Within rSCAN, the V_{O}⁰ defect (next to 1 Ge and 2 Si) in orthorhombic ordered Ge0.5Si0.5O2 [Cmmm, no. 65] (under +2% of biaxial strain in the (001) plane ({001} on the underlying tetragonal axes), 24-atom cell) is found to have a calculated largest spacing between adjacent energy levels near the Fermi level of 3.548 eV and a calculated energy separation between the highest filled and lowest empty states of 3.548 eV.

rhombohedral KBr [R-3m, no. 166] (under -2.4% of biaxial strain in the (111) plane) was studied in PBE+D3, where its calculated largest spacing between adjacent energy levels near the Fermi level equals 4.482 eV and its calculated energy separation between the highest filled and lowest empty states equals 4.482 eV. Experimentally, unstrained KBr (rock-salt, Fm-3m) has a band gap of 7.5 eV (approximate).

The Zn_{Ga} defect in rhombohedral ordered Al1.5Ga0.5O3 [R3, no. 146] (1 in 4) was studied in PBE, where its calculated largest spacing between adjacent energy levels near the Fermi level equals 4.648 eV and its calculated energy separation between the highest filled and lowest empty states equals 0.000 eV. In experiments on Al1.5Ga0.5O3 (alloy, R-3c), the band gap is 7.88 eV (film, XPS energy-loss onset).

Within HSE06, tungstenite (WS2) [P6_3/mmc, no. 194] (under +2% of biaxial strain in the (0001) plane) is found to have a calculated largest spacing between adjacent energy levels near the Fermi level of 1.420 eV and a calculated energy separation between the highest filled and lowest empty states of 1.420 eV. In experiments on unstrained WS2 (P63/mmc), the band gap is 1.49 eV (scanning tunnelling spectroscopy).

Within HSE06@PBE, the Ge_{Si}⁰ defect (site 2 of 2) in monoclinic ordered Ge0.25Si0.75O2 [P2/m, no. 10] (72-atom cell) is found to have a calculated largest spacing between adjacent energy levels near the Fermi level of 5.493 eV and a calculated energy separation between the highest filled and lowest empty states of 5.493 eV.

The V_{Ge}⁰ defect in a sheet of GeSb2S4 (28-atom cell) was studied in PBE0@PBE, where its calculated largest spacing between adjacent energy levels near the Fermi level equals 1.430 eV and its calculated energy separation between the highest filled and lowest empty states equals 1.430 eV.

The V_{S}⁰ defect (site 2 of 3) in trigonal ordered GaSe0.25S0.75 [P3m1, no. 156] (under -0.8% of biaxial strain in the (0001) plane, 32-atom cell) was studied in rev-vdW-DF2, where its calculated largest spacing between adjacent energy levels near the Fermi level equals 0.480 eV and its calculated energy separation between the highest filled and lowest empty states equals 0.480 eV.

In2GaAlO6 [P-6m2] was studied in SCAN, where its calculated largest spacing between adjacent energy levels near the Fermi level equals 2.421 eV and its calculated energy separation between the highest filled and lowest empty states equals 2.421 eV.

The As_{S} defect (site 1 of 4) in trigonal WSSe [P3m1, no. 156] (1 in 16) was studied in GFN1-xTB (tight binding), where its calculated largest spacing between adjacent energy levels near the Fermi level equals 0.652 eV and its calculated energy separation between the highest filled and lowest empty states equals 0.000 eV. In the lab, WSSe (P3m1) shows an optical gap of 1.89 eV (film, 1 layer, 4 K, reflectance contrast and photoluminescence).

A neutral O interstitial in β-InSe [P63/mmc] (under -4.5% of biaxial strain in the (0001) plane, 32-atom cell) was studied in HSE06@PBE, where its calculated largest spacing between adjacent energy levels near the Fermi level equals 1.581 eV and its calculated energy separation between the highest filled and lowest empty states equals 1.581 eV. In experiments on undoped InSe (P63/mmc), the band gap is 1.27 eV (300 K, optical absorption).

Y substituting for Sc in ScAlO3 perovskite [Pnma] (1 in 8) was studied in PBE, where its calculated largest spacing between adjacent energy levels near the Fermi level equals 4.605 eV and its calculated energy separation between the highest filled and lowest empty states equals 4.605 eV.

Within PBE, a neutral Cd-on-Mg antisite (site 2 of 2) in Mg2CdZn2O5 [R3m] (30-atom cell) is found to have a calculated largest spacing between adjacent energy levels near the Fermi level of 0.651 eV and a calculated energy separation between the highest filled and lowest empty states of 0.651 eV.

Within PBE0@PBE, the Hg_{Mg}⁰ defect in orthorhombic ordered Mg0.5Hg0.5F2 [Cmmm, no. 65] (under -0.8% of biaxial strain in the (100) plane ({110} on the underlying tetragonal axes), 24-atom cell) is found to have a calculated largest spacing between adjacent energy levels near the Fermi level of 4.352 eV and a calculated energy separation between the highest filled and lowest empty states of 4.352 eV.

Within revPBE, the V_{Ga}⁰ defect (site 2 of 3) in rhombohedral ordered Ga0.75Al0.25P0.75As0.25 [R3m, no. 160] (32-atom cell) is found to have a calculated largest spacing between adjacent energy levels near the Fermi level of 1.025 eV and a calculated energy separation between the highest filled and lowest empty states of 0.000 eV.

Within r2SCAN, Ge substituting for Al (site 1 of 5) in InAl5N6 [P3m1] (6.67% Ge) is found to have a calculated largest spacing between adjacent energy levels near the Fermi level of 0.933 eV and a calculated energy separation between the highest filled and lowest empty states of 0.000 eV.

monoclinic GaAl5As6 [Cm, no. 8] was studied in PBE, where its calculated largest spacing between adjacent energy levels near the Fermi level equals 1.250 eV and its calculated energy separation between the highest filled and lowest empty states equals 1.250 eV.